DFT results

| Compound | Symmetry | Case | Theory | Remark | Result | measured |
|---|---|---|---|---|---|---|
| Ba2HfSe4 | No. 11 | applied [100]–[010] shear of +2.25% | r2SCANh | - | calculated smallest direct gap 3.100 eV | - |
| SnZnTe2 | No. 156 | - | r2SCAN+D3(BJ) | - | lowest optical phonon at the zone centre (negative if imaginary) 17.59 cm⁻¹ | - |
| tungsten trioxide (WO3) | No. 60 | P = 4 GPa | HSE06 | - | longest distance from O to its first shell of neighbours 2.005 Å; change in volume -6.908 % | - |
| Ca2FeMoO6 | No. 225 | - | LAK | doubtful: it includes the strain energy of another functional's geometry | formation energy -2.41 eV/atom | - |
| B27-titanium monoboride | - | ε_biax = +1.2% in the (010) plane | HSE06 | - | density of states within about 0.2 eV of the Fermi level 0.344 states/eV per atom; energy relative to the unstrained cell 5.230 meV/atom; mean in-plane stress, positive in tension 6.440 GPa | - |
| Pt3CuGe6 | No. 166 | uniaxial strain ε = +3% along [0001] | TPSS | - | calculated band gap 0.00 eV | - |
| AgNCO | No. 63 | P = 8 GPa | HSE06+D3 | - | calculated band gap 2.84 eV | - |
| strontium nickel niobate (Sr3NiNb2O9) | No. 164 | - | PBEsol | - | formation energy -2.76 eV/atom | - |
| MgScBi | P4/nmm | - | PET-OMat-S (machine-learned potential) | - | volume 26.1 Å³/atom | - |
| Sc4PAsBi2 | No. 65 | P2/m chemical order, 62% hetero-pairs | r2SCAN | - | volume 23.5 Å³/atom | - |
| MoCr2Ge | No. 40 | - | r2SCAN | - | lattice constant a 4.658 Å; lattice constant b 6.659 Å; lattice constant c 6.670 Å; density 8.751 g/cm³; mean distance to the nearest neighbour 2.394 Å | - |
| magnesium aluminate (MgAl2O4) | No. 63 | - | SevenNet-l3i5+D3(BJ) (machine-learned potential) | - | volume 8.6 Å³/atom | MgAl2O4 (Fd-3m): volume = 9.42 Å³/atom (diffraction) |
| rock-salt tin selenide | - | under biaxial strain of +2.25% in the (111) plane, other dimensions fixed | CHGNet 0.3.0 (machine-learned potential) | - | energy relative to the unstrained cell 6.857 meV/atom; mean in-plane stress, positive in tension 1.772 GPa | - |
| GdAuOSe | No. 129 | - | PBEsol | - | formation energy -1.85 eV/atom | - |
| Rb2Ag2ZrSe4 | C222 | - | LDA | doubtful | hole mass (harmonic mean over directions) 1.032 m_e | - |
| Hf4FeZn | No. 123 | - | MACE-MPA-0 (machine-learned potential) | without LO-TO splitting | highest zone-center phonon frequency 170 cm-1 | - |